Compound & Symmetry & System & experiment & Method & Remark & Result \\
\hline
cubic Si4Ge3C & P-43m & +3% biaxial strain in the (001) plane, other dimensions held & - & GFN1-xTB (tight binding) & - & density of states at the Fermi level 0.102 states/eV per atom; total energy per atom referenced to zero strain 22.39 meV atom⁻¹; half-trace of the in-plane stress tensor (compression negative) 5.705 GPa \\
monoclinic Ge2SiN4 & Pm & - & - & PBE+D3(BJ) & - & electron band mass 0.38 m_0 \\
monoclinic yttrium scandium indium nitride (Y2ScInN4) & Cm & +1% biaxial strain in the (001) plane & - & r2SCAN & without LO-TO splitting & top zone-centre optical mode 597 cm⁻¹ \\
monoclinic manganese cobalt oxide (Mn4Co3O8) & C2/m & - & - & PBE+U & - & net spin moment 0.33 μ_B/atom \\
ScInO3 & R-3 & - & - & LDA & doubtful: it includes the strain energy of another functional's geometry & enthalpy of formation -2.81 eV/atom \\
cubic TiHfCaBaO6 & F-43m & - & - & PBE & - & density 6.215 g/cc; nearest-neighbor distance averaged over all atoms 2.167 Å; a-axis lattice constant 8.113 Å; mean bond length between the Ca site and its 12 nearest neighbours 2.869 Å \\
orthorhombic Cd3PSb & Cmme & - & - & PBE & - & computed VBM–CBM gap 0.00 eV \\
fcc copper & - & - & volume = 11.81 Å³/atom (diffraction) & LDA & - & volume 10.9 Å3/atom \\